Calculated properties

Chevrel-phase lanthanum molybdenum sulfide, Br atom occupying a S lattice site (BrS) (4-fold site), 1 in every 16 substituted | r2SCAN meta-GGA (remark: doubtful) | density of states within about 0.4 eV of the Fermi level: 0.180 states/eV per atom
β-tin(IV) nitride | GGA-PBE | lowest optical phonon at the zone centre (negative if imaginary): 54.90 cm⁻¹
SiGe (P3m1), (11-20) surface, 5.9 Å film, hydrogen-capped | DFT-LDA | ionization potential: 4.81 eV
GeSi4C4Sn (P3m1), neutral Si vacancy (site 3 of 4), 30-atom cell, from the pure elements | DFT-LDA (remark: doubtful: it includes the strain energy of another functional's geometry) | formation energy: 6.07 eV
(010)-oriented ordered Ga0.5Al0.5Sb surface (Cm), 11.2 Å thin film | GGA-PBE | mean distance to the nearest neighbour: 2.768 Å | distance between the film's outermost nuclei: 9.285 Å | shortest distance between two atoms: 2.682 Å
ordered Ti0.5Zr0.5O2 (I41/a) | mBJ | calculated band gap: 4.14 eV [observed: Ti0.5Zr0.5O2 (alloy, Pbcn): band gap 3.65 eV (diffuse reflectance at room temperature)]
SnGeSi4 (Imm2) | GGA-PBEsol | volume: 22.6 Å³ per atom
AlB2P2Sb (P3m1), (11-20) surface, 7.2 Å film | GGA-PBE | mean distance to the nearest neighbour: 2.056 Å | distance between the film's outermost nuclei: 6.319 Å | shortest distance between two atoms: 1.909 Å
HfZr2CN2 (Imm2) | PET-OMAD-S (machine-learned potential) | bulk modulus: 235 GPa
HfSiC2 (R3m) | PET-OMAD-S (machine-learned potential) | volume: 13.1 Å³ per atom
3C-barium ruthenate, Rb atom occupying a Ba lattice site (RbBa), 1 in every 7 substituted | GGA-PBEsol | density of states within about 0.4 eV of the Fermi level: 0.662 states/eV per atom | spin polarisation near the Fermi level: 4.74 % | net spin moment of the cell: 9.513 μB | largest spin moment on one atom: 0.726 μB
Pt2GeSi (Pmma), (100) surface, 9.8 Å film | vdW-DF-C09 (remark: doubtful: it includes the strain energy of another functional's geometry) | surface energy: 1.06 J/m²